{"compound": "Ga2AlPAs2", "space_group": "Imm2", "method": "GW (G₀W₀@r2SCAN)", "theoretical smallest direct gap [eV]": 2.186}
{"compound": "LuYO2H2", "space_group": "P-4m2", "system": "at the lattice parameters of LaYO2H2", "method": "HSE06 hybrid DFT", "theoretical smallest direct gap [eV]": 5.086}
{"compound": "BeS", "space_group": "P-3m1", "system": "under biaxial strain of -2% in the (0001) plane", "method": "HSE06+D3", "theoretical smallest direct gap [eV]": 5.979, "E_strain [meV/atom]": 9.193, "average of the two in-plane principal stresses (tension taken as positive) [GPa]": -4.784}
{"compound": "TiNH", "space_group": "F-43m", "system": "+4.5% shear deformation between [001] and [110]", "method": "DFT (PBEsol)", "theoretical smallest direct gap [eV]": 0.606}
{"compound": "Ga6AlAsSb6", "space_group": "Imm2", "system": "-1% uniaxial strain along [100]", "method": "HISS+SOC", "theoretical smallest direct gap [eV]": 1.178, "E_strain [meV/atom]": 0.914, "applied uniaxial stress (σ > 0 for tension) [GPa]": -1.072}
{"compound": "AgNa4Cl5", "space_group": "R-3m", "method": "PBEsol0", "theoretical smallest direct gap [eV]": 5.179}
{"compound": "3R-MoSe2", "space_group": "R3m", "method": "HSE06+D3(BJ)", "theoretical smallest direct gap [eV]": 1.916, "measured": "MoSe2 (2H, P63/mmc): smallest direct gap = 1.69 eV (single crystal, 77 K, A exciton series limit, E perpendicular to c, exciton absorption series)"}
{"compound": "PbSrSb2O4Cl2", "space_group": "Amm2", "method": "HSE06 hybrid DFT", "theoretical smallest direct gap [eV]": 3.839}
{"compound": "InBiS3", "space_group": "P21/m", "method": "HSE06 hybrid DFT", "theoretical smallest direct gap [eV]": 2.320, "measured": "InBiS3 (Pnma): band gap = 1.3 eV (film, 500 nm, optical absorption)"}
{"compound": "Hg2ZnSeTe2", "space_group": "P3m1", "method": "PBE0", "theoretical smallest direct gap [eV]": 0.768}
{"compound": "Ta2La4Na2S11O", "space_group": "P1", "system": "at 6 gigapascals", "method": "revPBE0", "theoretical smallest direct gap [eV]": 2.988}
{"compound": "ZrAg3NaSe4", "space_group": "P-43m", "system": "(111)-plane biaxial strain: +2%, cell clamped out of plane", "method": "HSE06 hybrid DFT", "theoretical smallest direct gap [eV]": 2.670}
{"compound": "InNaGeF6", "space_group": "P312", "method": "HSE06 hybrid DFT", "theoretical smallest direct gap [eV]": 5.033}
{"compound": "Al3NP2", "space_group": "P3m1", "system": "-2% biaxial strain in the (0001) plane", "method": "HSE06 hybrid DFT", "theoretical smallest direct gap [eV]": 0.757, "E_strain [meV/atom]": 9.391, "average of the two in-plane principal stresses (tension taken as positive) [GPa]": -4.580}
{"compound": "VLiMgO4", "space_group": "Cmcm", "method": "DFT (PBEsol)", "theoretical smallest direct gap [eV]": 3.596, "measured": "band gap = 3.43 eV (powder, UV-Vis diffuse reflectance)"}
{"compound": "Au2AgPS4", "space_group": "I-42m", "method": "HSE06 hybrid DFT", "theoretical smallest direct gap [eV]": 1.312}